DFT results

PET-OMAD-S (machine-learned potential) run on K₂AlGaS₄ in C2 finished: transverse speed of sound in a polycrystal = 1.918 km/s, elastic Debye temperature = 214.4 K
PBEsol run on Zr₂Se in P6₃/mmc, (112̄0) biaxial strain, ε = +0.5% finished: volume = 21.2 Å³/atom; vs measured: unstrained Zr2Se (Pnnm): volume 19.98 Å³/atom (diffraction)